DFT results

* wurtzite cadmium sulfide (space group P63mc): r²SCANh (remark: without LO-TO splitting) highest zone-center phonon frequency 300 cm-1; vs lab value: CdS (F-43m): highest zone-centre phonon = 246 cm⁻¹ (film, 4.1 nm, 100 K, in situ resonant Raman)
* PtAs2 (space group Pa-3): HSE06+D3 bulk modulus 180 GPa; vs lab value: bulk modulus = 224 GPa (cubic pyrite, powder, synchrotron X-ray diffraction in diamond anvil cell)